Simulation summary

CoPt (Pm-3m); EAM (force field) (remark: doubtful: the cell is unstable against strain in DFT); bulk modulus: 233 GPa
Bi2Se3 (Pnma), -0.8% biaxial strain in the (010) plane; PBE+D3(BJ); lattice constant a: 11.56 Å; lattice constant b: 4.144 Å; lattice constant c: 11.34 Å; density: 8.007 g/cm³; mean distance to the nearest neighbour: 2.815 Å; shortest distance from Se to its first shell of neighbours: 2.764 Å [lab value: Bi2Se3 (Pnma): a = 11.83, b = 4.09, c = 11.62 Å (diffraction, on the paper's own axes); unstrained Bi2Se3 (hexagonal, R-3m): density = 7.5 g/cm³ (298 K)]
hexagonal La2O3 (P-3m1); DFT-PBE; theoretical band gap: 3.83 eV [lab value: band gap = 5.4 eV (single crystal, optical absorption edge)]
Ba3HfTi2O9 (Cm, No. 8); DFT-PBE; theoretical band gap: 2.16 eV
ScPO4 (I-4); DFT-PBE (remark: without LO-TO splitting); highest zone-center phonon: 1060 cm-1
Y2Cl3Br3 (Pm, No. 6); DFT-HSE06; theoretical band gap: 4.53 eV
HfVMo2 (P2/m, No. 10); DFT-PBEsol (remark: without LO-TO splitting); highest zone-center phonon: 265 cm-1
tetragonal SrRuO3 (I4/mcm, No. 140), +2.4% uniaxial deformation along [100]; DFT-r2SCAN; lattice constant c: 7.943 Å; density: 6.388 g/cm³; mean distance to the nearest neighbour: 2.107 Å; shortest distance from Ru to its first shell of neighbours: 1.986 Å; longest distance from Ru to its first shell of neighbours: 1.997 Å; mean transverse strain: -0.706 % [lab value: unstrained SrRuO3 (orthorhombic perovskite, Pnma): density = 6518 kg/m³]
Mg2Ni3Ga (R-3m, No. 166); DFT-PBEsol; theoretical band gap: 0.00 eV
Ba2OsGaO6 (Fm-3m, No. 225); r²SCAN+D3(BJ) (remark: not the ground state); largest spin moment on one atom: 1.355 μB
Hf2PdH2 (I4/mmm, No. 139), -1.5% (001) biaxial strain; SevenNet-l3i5 (machine-learned potential); volume: 12.6 Å³/atom
CaMg2As2 (P-3m1); MACE-MPA-0+D3(BJ) (machine-learned potential); volume: 22.7 Å³/atom [lab value: volume = 23.26 Å³/atom (diffraction)]
Ge8SSe7 (Pm), +3% biaxial strain in the (001) plane, other dimensions held; rev-vdW-DF2; hole mass (harmonic mean over directions): 0.518 m_e; energy relative to the unstrained cell: 11.31 meV/atom; mean in-plane stress, positive in tension: 2.477 GPa
AgBP2S6, sheet, +0.75% biaxial strain in its plane; DFT-PBE; electron affinity: 4.55 eV
Hf3VO8 (C2/m, No. 12), +1% uniaxial deformation along [010]; DFT-PBEsol; longest distance from Hf to its first shell of neighbours: 2.109 Å; mean transverse strain: -0.343 %
Al (Fm-3m); DFT-PBE; bulk modulus: 78 GPa [lab value: bulk modulus = 75.2 GPa]
VW2S5Se, 2D slab, using the NbW2S5Se cell parameters; DFT-PBE; magnetic moment: 0.04 μB/atom
HfSiC2 (R3m, No. 160); DFT-PBE (remark: doubtful); electron effective mass: 0.45 m_e
Ba3CdF8 (Pm), +2.4% uniaxial strain along [100]; HSE06@PBE; theoretical band gap: 6.91 eV
CdZnSe2 (R3m, No. 160); DFT-PBE (remark: without LO-TO splitting); highest zone-center phonon: 198 cm-1
In3GaTe2Se2 (P3m1, No. 156), -1.5% uniaxial deformation along [1-100]; PBE+D3(BJ); volume: 30.7 Å³/atom
WReS4 (P-3m1, No. 164); DFT (LDA) (remark: doubtful); density of states within about 0.4 eV of the Fermi level: 0.449 states/eV per atom
InAl3P2As2 (Pmm2, No. 25), -1.6% uniaxial deformation along [100]; GLLB-SC; electron effective mass: 0.32 m_e
KNaZn2F6 (Fm-3m, No. 225), +3% uniaxial deformation along [001]; DFT-PBE; energy relative to the unstrained cell: 3.005 meV/atom; uniaxial stress, positive in tension: 2.535 GPa